First-principles data

[mBEEF] RuTe2Ti6 (P-62m, No. 189): heat of formation = -0.50 eV atom⁻¹
[DFT-HSE06] CaCl3SbSr2 (P4/mmm, No. 123): computed E_g = 2.42 eV
[PBEsol+DMFT] CoNiIr4 (P4/mmm): long-time d-shell moment in the paramagnet (maximum over sites) = 0.595 μB, maximum instantaneous local moment of a d shell = 1.601 μB, quasi-particle mass in units of the bare band mass = 1.395
[DFT-r2SCAN] As3CdMgSbSn2 (Cm, No. 8): DOS within ~0.2 eV of E_F = 0.046 states/eV per atom
[AM05] CMo2N2Ti (Cm, No. 8): computed E_g = 0.00 eV
[DFT-r2SCAN] Te3Ti (P4/mmm, No. 123): average volume per atom = 28.9 Å3/atom
[HISS] CoLa2NiO6 (R-3, No. 148): net magnetic moment μ = 0.30 μB per atom
[optB88-vdW] AuCu4Hf (F-43m, No. 216) (remark: doubtful: it includes the strain energy of another functional's geometry): heat of formation = -0.25 eV atom⁻¹
[DFT-PBEsol] Sc3Ru2Tl (P4/mmm): heat of formation = -0.53 eV atom⁻¹
[SevenNet-l3i5 (machine-learned potential)] AsBCa3O3 (P63/mmc, No. 194): average volume per atom = 17.5 Å3/atom
[DFT-HSE06] CsTlCu2Br3Cl (P1) (remark: doubtful: this method may have relaxed the cell to another structure than the given one): computed E_g = 4.10 eV
[DFT-PBEsol] ZrAuZn (I4mm): bulk modulus K = 134 GPa
[vdW-DF3-opt1] BaBi2O4 (R-3m, No. 166): average volume per atom = 17.7 Å3/atom
[DFT-PBEsol] CoNi3 (R-3m, No. 166), (0001) in-plane biaxial strain of +2.4%, no out-of-plane cell relaxation (remark: without LO-TO splitting): top zone-centre optical mode = 290 cm^-1
[DFT-r2SCAN] Ni3N (P6322), +2.4% biaxial strain in the (10-10) plane: c lattice constant = 4.342 angstrom, ρ_calc = 8.035 g cm⁻³, ⟨d_NN⟩ = 1.867 angstrom, shortest center-to-vertex distance in the Ni coordination polyhedron = 1.866 angstrom, maximum first-shell Ni–neighbour separation r_max = 1.890 angstrom, perpendicular strain ε_⊥ along the (10-10) normal = -2.425 % [measured: unstrained Ni3N (P6322): a = 4.594, c = 4.325 Å (powder X-ray diffraction); unstrained Ni3N (hexagonal, P6322): density = 7.66 g/cm³]
[SevenNet-l3i5 (machine-learned potential)] AuCsF6 (R-3, No. 148), ε_biax = -2% in the (10-10) plane: strain energy per atom = 1.226 meV atom⁻¹, mean in-plane stress σ_∥ (positive = tensile) = -0.512 GPa
[optB86b-vdW] AgNi2S4V (P-42m, No. 111): DOS within ~0.2 eV of E_F = 0.794 states/eV per atom, spin polarization around the Fermi energy = -52.49 %, largest on-site spin moment = 0.536 μB
[r2SCAN-L] Mg2CoCu3 (R-3m): average volume per atom = 13.8 Å3/atom
[N12] Be2Zn (Fd-3m, No. 227) (remark: without LO-TO splitting): top zone-centre optical mode = 845 cm^-1
[DFT (LDA)] AsGeMgP (R3m, No. 160): DOS within ~0.2 eV of E_F = 0.126 states/eV per atom
[r2SCAN+D3(BJ)] SeO2 (Pmc21), +2% uniaxial strain along [010]: softest optical mode frequency at q = 0 (negative if unstable) = 46.36 cm^-1
[DFT-PBEsol] EuLaPd2Sb2 (P-3m1) (remark: without LO-TO splitting): top zone-centre optical mode = 198 cm^-1
[PET-OMat-S (machine-learned potential)] In3GaAs4 (R3m): isotropic average of the lattice thermal conductivity tensor at 300 K = 12.90 W m-1 K-1, κ_lat ⊥ c at 300 K = 13.34 W m-1 K-1, average κ_L at 300 K (isotopically pure) = 12.94 W m-1 K-1 [measured: Ga0.25In0.75As (alloy, F-43m): thermal conductivity = 8 W/(m K) (polycrystal, 300 K)]
[DFT-PBEsol] Al6AsP3Sb2 (P1, No. 1): computed minimum vertical band gap = 0.697 eV